DFT results

crystal; space group; theory; K0 [GPa]; experimental value
NiVTe2; Pmna; r2SCAN; 26; -
BaWN3; P2_1/c, no. 14; r2SCAN; 66; -
WAlSi; Fdd2; r2SCAN; 205; -
SrZnSi; P63/mmc; r2SCAN; 55; -
Sc4Bi3Se; Cmmm, no. 65; r2SCAN+rVV10; 70; -
BaLaSi2; Cmcm, no. 63; r2SCAN; 43; -
Ca3BN3; P4/mmm, no. 123; r2SCAN; 88; -
PbCu2O2; C2/c, no. 15; r2SCAN; 59; -
Mg2MnFe3; P6_3/mmc, no. 194; r2SCAN; 83; -
Ho3P2S; Immm, no. 71; r2SCAN; 98; -
TlBa2FeO5; C2/c, no. 15; r2SCAN+U; 82; -
Ag25Bi3O18; P-3, no. 147; r2SCAN+rVV10; 91; -
AlVTe2O8; P2_1/c, no. 14; r2SCAN+U+rVV10; 55; -
cubic SrMnO3; -; r2SCAN+U; 189; SrMnO3 (4-layer polytype, P63/mmc): bulk modulus = 115.6 GPa (powder, synchrotron XRD in diamond anvil cell)
MgZn2P2; P-3m1, no. 164; r2SCAN; 80; -
TiGe2O6; P4_2/mnm, no. 136; r2SCAN; 245; -
cubic HfO2; -; r2SCAN+rVV10; 276; HfO2 (PbCl2 type, Pnma): bulk modulus = 340 GPa
V3O7; I4/mmm; r2SCAN; 172; -
In2Ga4O9; C2/m, no. 12; r2SCAN; 162; -
Zr5Si3N; P6_3/mcm, no. 193; r2SCAN; 158; -
murdochite-type Ni6MnO8; Fm-3m, no. 225; r2SCAN+U; 185; -
Y2ZnO2; I4/mmm, no. 139; r2SCAN; 77; -
CsIn3O5; Pnma, no. 62; r2SCAN; 88; -
Bi2In3S7; Cmc21; r2SCAN+rVV10; 60; -